At the revTPSS level, a sheet of SnSSe (P3m1) (2 layers) shows an IP of 6.31 eV.

At the r2SCAN+D4 level, a sheet of beta-GaSe (P63/mmc) (3 layers) shows an IP of 5.57 eV. When GaSe (phase not stated) is measured, the ionisation energy is 5.4 eV.

At the HSE06@PBE level, the (0001) surface of β-Si3N4 (P63/m) (4.4 Å film) shows an IP of 6.73 eV.

At the PBEsol level, the (100) surface of HfTiO4 (C2) (7.3 Å film) shows an IP of 7.69 eV.

At the HSE06@PBE level, a sheet of alpha-GeSe (Pnma) (2 layers) shows an IP of 4.79 eV. In the lab, GeSe (orthorhombic (GeS-type, Pnma)) shows an ionisation energy of 5.47 eV (photoemission).

At the HSE06@PBE level, the (010) surface of InGa2AlP4 (Cm) (3.9 Å film) shows an IP of 6.22 eV.

According to PBEsol, an isolated sheet of Mo₃Se₂STe₃ (remark: doubtful) has an IP of 4.84 eV.

At the PBE+D3 level, an isolated sheet of BiSbTe₃ (C2/m, No. 12) (1 layer) shows an IP of 5.21 eV.

At the revTPSS level, an isolated sheet of GeSb₂STe₃ (remark: doubtful) shows an IP of 4.40 eV.

At the HSE06@PBE level, a monoclinic HfO₂(010) slab (5.2 Å film) shows an IP of 5.08 eV.

According to PBE, a PbSn₄Te₅(110) slab (I4/mmm, No. 139) (6.4 Å film) has an IP of 4.05 eV.

At the PBEsol level, a (110) thin film of BaTe (about 10 Å thick, with Pb for the outermost Ba) shows an IP of 5.31 eV.

At the PBEsol level, a neutral Te vacancy (next to 3 Ge and 3 Sb) in a sheet of GeSb2SeTe3 (28-atom cell) (remark: doubtful) shows an IP of 5.08 eV.

According to PBEsol+D3(BJ), the (11-20) surface of InGaPAs (R3m) (6.2 Å film) has an IP of 5.09 eV.

At the LDA level, a SiGe(001) slab (C2/c, No. 15) (4.8 Å film, hydrogen-capped) shows an IP of 4.87 eV.

According to HSE06, an isolated sheet of InSbTe₂Se (remark: doubtful) has an IP of 5.11 eV.